Simulation summary

At the PBEsol level, Al3BP3As (space group Pmm2) ((001)-plane biaxial strain: -0.75%) (remark: doubtful) shows a ⟨ε_∞⟩ of 9.817 and a long-wavelength index of refraction (isotropic average) of 3.133.

At the WC level, rubidium tin bromide (RbSnBr3) (space group R-3c) (remark: doubtful: it includes the strain energy of another functional's geometry) shows a ΔE_f of -1.3 eV atom⁻¹.

According to MVS, hafnium tin oxide (HfSnO4) (space group Cmmm) has a theoretical minimum direct band gap of 3.360 eV.

According to PBEsol, GaBiO2S (space group P4mm) has an elastic Debye temperature θ_D of 331.1 K.

Measurements on CdS (F-43m) find a volume of 24.81 Å³/atom (diffraction). According to AFQMC, cubic CdS (space group F-43m) has an atomic volume of 25 Å³/atom.

At the LDA level, nickel gallium silicide (Ni2GaSi) (space group P4/mmm) shows a theoretical band gap of 0.0 eV.

At the r²SCAN+rVV10 level, Nb2Se3Te (space group P-6m2) shows a ΔE_f of -0.9 eV atom⁻¹.

According to PET-OMAD-S (machine-learned potential), copper cadmium gallium sulfide (CuCdGaS3) (space group Cm) has an incompressibility of 73 GPa.

At the PBEsol level, ScRhCu2 (space group P4/mmm) shows an intrinsic resistivity at 300 K of 11 μΩ·cm.

Experiment gives unstrained Pt (Fm-3m) a resistivity of 10.5 μΩ cm (bulk value). According to r²SCAN, Pt (space group Fm-3m) (under biaxial strain of +2.25% in the (111) plane, other dimensions fixed) has an intrinsic resistivity at 300 K of 14 μΩ·cm.

According to r²SCAN, PdNi2Sn4 intermetallic (space group R-3m) (pressure: 8 GPa) has a wavenumber of the lowest-lying optical phonon at the Brillouin zone centre (negative if imaginary) of 91.53 cm^-1.

According to HSE06, Mo3AsP2 (space group P-6m2) has an atomic volume of 15 Å³/atom.

At the PBEsol level, MgScTi intermetallic (space group P4/nmm) (remark: without LO-TO splitting) shows a maximum zone-center phonon frequency (no LO-TO splitting) of 249 cm^-1.

According to PBEsol, platinum ruthenium nickel silicide (PtRuNi2Si2) (space group P4mm) has a wavenumber of the lowest-lying optical phonon at the Brillouin zone centre (negative if imaginary) of 108.0 cm^-1.

At the HSE06 level, La3NiAg2 intermetallic (space group P4/mmm) (constrained to the Y3NiAg2 lattice) shows a density of states within about 0.2 eV of the Fermi energy of 0.798 states/eV per atom.

According to vdW-DF3-opt1, potassium cadmium tin bromide (K2CdSnBr6) (space group R3) has a ΔE_f of -1.4 eV atom⁻¹.

According to PBEsol, calcium magnesium sulfide (Ca2MgS3) (space group P-3m1) (remark: without LO-TO splitting) has a maximum zone-center phonon frequency (no LO-TO splitting) of 342 cm^-1.

According to r²SCAN, CsLiPbF6 (space group P312) has an atomic volume of 19 Å³/atom.

In experiments on MoSi2 (I4/mmm), the volume is 13.42 Å³/atom (diffraction). At the AM05 level, β-MoSi2 shows an atomic volume of 13 Å³/atom.

At the HSE06 level, TaNbPt intermetallic (space group Fmmm) (constrained to the TaNbCo lattice) shows a density of states within about 0.2 eV of the Fermi energy of 0.626 states/eV per atom.

According to PET-OMAD-S (machine-learned potential), PbZn3Se3Te (space group R3m) has a ΔE_f of -0.5 eV atom⁻¹.

In experiments on unstrained GaTe (C2/m), the highest zone-centre phonon is 284 cm⁻¹ (Raman scattering). According to HISS, rocksalt GaTe (shear strain of +6.75% between the [001] and [110] directions) (remark: without LO-TO splitting) has a maximum zone-center phonon frequency (no LO-TO splitting) of 73 cm^-1.

At the PET-MAD-S 1.6 (machine-learned potential) level, K2SnSTe2 (space group P3m1) shows a C44 of 18.66 GPa, a Hill-averaged Poisson ratio of 0.372, a polycrystalline longitudinal sound velocity of 2.993 km/s, a transverse sound velocity v_t of the polycrystalline aggregate of 1.349 km/s and an elastic Debye temperature θ_D of 141.4 K.

At the PET-OMAD-S (machine-learned potential) level, potassium lithium zinc selenide (KLiZnSe2) (space group I-4m2) (remark: without LO-TO splitting) shows a maximum zone-center phonon frequency (no LO-TO splitting) of 386 cm^-1.